V2MoCr in Fm-3m by HSE => calculated band gap 0.00 eV
RbH in R3m by HSE => calculated band gap 3.93 eV; vs observed: RbH (Fm-3m): band gap 4.91 eV (powder, optical transmission)
NbIrSn in F-43m, -1.6% biaxial strain in the (001) plane by TASK => calculated band gap 0.93 eV
Tl3SO4F in P-43m by GGA-PBEsol => calculated band gap 2.20 eV